Simulation summary

| crystal | space group | case | theory | remark | result | experiment |
|---|---|---|---|---|---|---|
| GaIn3TeSe3 | P3m1, #156 | neutral Ga_i defect, simulation box of 32 atoms | r2SCAN+D4 | - | calculated widest gap near the Fermi level 0.953 eV; calculated gap between filled and empty levels 0.000 eV | - |
| SnGe4SeTe4 | R3m, #160 | - | PBEsol | - | volume 26.3 Å³/atom | - |
| orthorhombic MgSiN2 | Pna21, #33 | - | PW91 | - | calculated band gap 3.99 eV | band gap = 5.6 eV (X-ray emission and absorption) |
| Nb3TaLi4O12 | R3, #146 | - | PBEsol | - | volume 10.5 Å³/atom | - |
| rock-salt LiCl | - | neutral H_i defect, simulation box of 32 atoms | HSE06@PBE | doubtful | calculated widest gap near the Fermi level 3.087 eV | undoped LiCl (rock salt, Fm-3m): band gap = 9.4 eV (mostly low-temperature values) |
| AuSbTe2(11-20) | R3m, #160 | 6.2 Å thick | PBEsol | - | surface energy 0.42 J/m2 | - |
| TiZr2N3 | I4/mmm, #139 | Bi_Zr defect, substituted fraction x = 1/10 | PBE | - | density of states within about 0.4 eV of the Fermi level 0.379 states/eV per atom | - |
| 4Hc-TaSe2 | - | sheet, thickness of 4 layers | r²SCAN | - | calculated band gap 0.00 eV | bulk TaSe2 (P63/mmc): band gap = 0 eV (a metal, no gap) |